Within r²SCAN, HfTaNb4B8 [C2/m, No. 12] is found to have a V/N of 10.6 Å³/atom. Within rev-vdW-DF2, W2VSnS8 [Imm2, No. 44] is found to have a mass per unit volume of 5.800 g/cm^3, an average nearest-neighbor distance of 2.423 Å, a unit cell dimension a of 3.262 Å, a lattice parameter b of 24.36 Å, a c lattice constant of 5.721 Å and an average Sn-site bond length (6 nearest neighbors) of 2.554 Å. Within EAM (force field), Ti2WCu6 [P6/mmm, No. 191] is found to have a Hill shear modulus of 48.49 GPa, an E_VRH of 128.8 GPa, an elastic tensor component C11 of 213.6 GPa, an elastic tensor component C12 of 91.66 GPa, an elastic tensor component C13 of 66.01 GPa and an elastic tensor component C33 of 249.6 GPa. Within rVV10, S [I4/mmm, No. 139] is found to have a V/N of 22.8 Å³/atom. In the lab, S (Fddd) shows a volume of 25.76 Å³/atom (298 K, diffraction). Within PBEsol, Mg2Pb3S3Se2 [Imm2, No. 44] (6 GPa) is found to have an effective mass of electrons of 0.24 m_e. Within PBEsol, ordered Cs0.4Na0.2Li0.4Br [P1, No. 1] (uniaxial [100] strain of -3%) is found to have an orientationally averaged effective hole mass (harmonic average) of 1.763 m_e, an elastic strain energy of 1.438 meV per atom and a σ (uniaxial, tension positive) of -0.469 GPa. CsNa2Sb [R-3m] was studied in PET-OMat-S (machine-learned potential), where its frequency of the lowest Γ-point optical mode (negative values denote imaginary frequencies) equals 28.13 1/cm. YScTaNbO8 [P2, No. 3] was studied in r²SCAN, where its minimum distance from Y to its nearest neighbors equals 2.198 Å and its d_max from Y to its first coordination shell equals 2.356 Å. Within r2SCAN+SOC, Ta3TiC2Si2 [P3m1, No. 156] is found to have a D(E) averaged from about 0.2 eV below to about 0.2 eV above E_F of 0.360 states/eV per atom. Within revTPSS, BeSiSb2 [Amm2, No. 38] is found to have a heat of formation of 0.16 eV/atom. Within PBEsol, HfTiPt9In [I4/mmm] (at 4 GPa) is found to have a D(E) averaged from about 0.4 eV below to about 0.4 eV above E_F of 0.393 states/eV per atom. BeFeSi [I4mm, No. 107] was studied in WC, where its V/N equals 9.6 Å³/atom. Sc2IrCu [Fm-3m] was studied in r²SCAN, where its unit cell dimension a equals 6.443 Å, its mass per unit volume equals 8.584 g/cm^3 and its average nearest-neighbor distance equals 2.790 Å. Ag2GeS3 [Cmc21] was studied in r²SCAN, where its orientationally averaged effective hole mass (harmonic average) equals 0.968 m_e. C6Cl8O4 [P-1, No. 2] was studied in r2SCAN+rVV10, where its V/N equals 18.3 Å³/atom. Within r²SCAN, TaMoCo [P3m1] is found to have a heat of formation of 0.33 eV/atom. chalcostibite CuSbS2 was studied in M06-SX, where its absorption edge at α = 10 μm⁻¹ equals 2.609 eV, its spectral reflectance at 589 nm equals 33.48 %, its 589 nm refractive index equals 3.747, its k (589 nm) equals 0.006, its 193 nm refractive index equals 2.232 and its k (193 nm) equals 1.796. Mg2CdSe2Te [Cmc21] was studied in LAK, where its computed E_gap equals 2.77 eV. Within PET-MAD-S 1.6 (machine-learned potential), In2Al5As6Sb [R3m] is found to have a B_0 of 62 GPa. BaS [Pm-3m, No. 221] was studied in HLE17, where its effective mass of electrons equals 0.48 m_e. Within PBEsol, Ti3VN2 [Imma, No. 74] is found to have a heat of formation of -1.39 eV/atom. Within WC, MgWO4 [I4_1/a, No. 88] is found to have a V/N of 10.9 Å³/atom. In the lab, MgWO4 (P2/c) shows a volume of 10.98 Å³/atom (diffraction). B20 CrGe [P2_13, No. 198] was studied in rev-vdW-DF2, where its magnetic moment per atom equals 0.35 μB/atom. CsPbBr3 [I4/mcm, No. 140] was studied in PBEsol, where its computed E_gap equals 1.64 eV.